RbAmO2(CO3) (P63/mmc): theory against experiment

Volume: calculated: r²SCAN 15.06 Å³/atom | expt.: 14.84 Å³/atom (diffraction)
Lattice constant a: calculated: PBEsol 5.085 Å | expt.: 5.12 Å
Lattice constant c: calculated: PBEsol 10.75 Å | expt.: 10.46 Å (diffraction)